monoclinic Cr3Se4 (C2/m): calculated and measured properties

Density. Calculations give 5.59 g/cm³ with DFT-r2SCAN, 5.68 g/cm³ with r2SCAN+rVV10 and 5.596 g/cm³ with DFT-PBE. Experiment gives 5.818 g/cm³ (monoclinic, NiAs-related, X-ray density, X-ray diffraction).

Resistivity at 300 K. Calculations give 63 μΩ cm with DFT-PBEsol. Experiment gives 1100 μΩ cm (polycrystal, 300 K, van der Pauw).